Computed values

Within HSE06, triiron aluminide (space group Fm3̄m, #225) is found to have a mean atomic volume of 12.7 Å3/atom.

Within r2SCAN, CaCuTeF (space group P4/nmm) (+1.5% biaxial strain in the (001) plane) is found to have a mean atomic volume of 19.1 Å3/atom.

Al₂PSb (space group R3m, #160) (uniaxial [0001] strain of +2.25%) was studied in MACE-MPA-0 (machine-learned potential), where its mean atomic volume equals 25.0 Å3/atom.

nickel germanate (space group Fd3̄m, #227) (16 GPa) was studied in HSE12s, where its mean atomic volume equals 9.2 Å3/atom.

Within r2SCAN, LaYO3 (space group P3m1) (-1.5% biaxial strain in the (0001) plane) is found to have a mean atomic volume of 14.8 Å3/atom.

silver aluminium sulfide (space group R3̄m, #166) was studied in r2SCAN+D4, where its mean atomic volume equals 19.4 Å3/atom. In the lab, AgAlS2 (P3m1) shows a volume of 18.14 Å³/atom (diffraction).

HfSnO₄ (space group Cmmm, #65) (7.5 GPa) was studied in TM, where its mean atomic volume equals 12.0 Å3/atom.

BaMg₄Ga₂Pb (space group P4/mmm, #123) was studied in HSE06, where its mean atomic volume equals 26.4 Å3/atom.

Li₂MgZnAs₂ (space group P4̄m2, #115) was studied in rev-vdW-DF2, where its mean atomic volume equals 18.6 Å3/atom.

Cu2ZnGeS2Se2 (space group Fmm2) was studied in r2SCAN, where its mean atomic volume equals 20.1 Å3/atom.

ZnInAl (space group P4/nmm, #129) was studied in HSE06, where its mean atomic volume equals 19.8 Å3/atom.

Within PET-OMAD-S (machine-learned potential), GaIn₃As₄ (space group P2/m, #10) (3 GPa) is found to have a mean atomic volume of 21.2 Å3/atom.

Within TM, In4PBiSb2 (space group Amm2) is found to have a mean atomic volume of 32.8 Å3/atom.

Hf₃ZrSe₈ (space group P2/m, #10) was studied in PET-OMat-S (machine-learned potential), where its mean atomic volume equals 25.4 Å3/atom.

Within LDA, WAl (space group P4/nmm) is found to have a mean atomic volume of 15.0 Å3/atom.

Within rMS-RPBEl, AuCu₂Zn (space group P4/mmm, #123) is found to have a mean atomic volume of 13.5 Å3/atom.